Simulation summary

## NaCl-type mercury(II) telluride, 2 GPa
DFT-HSE06 results
mean atomic volume: 27 Å^3/atom
measured: HgTe (F-43m) at ambient pressure: volume 33.85 Å³/atom (diffraction)

## tetragonal Ta$_5$W$_3$ (#123)
TASK results
electronic DOS in a window of about ±0.2 eV centered on the Fermi energy: 0.849 states/eV per atom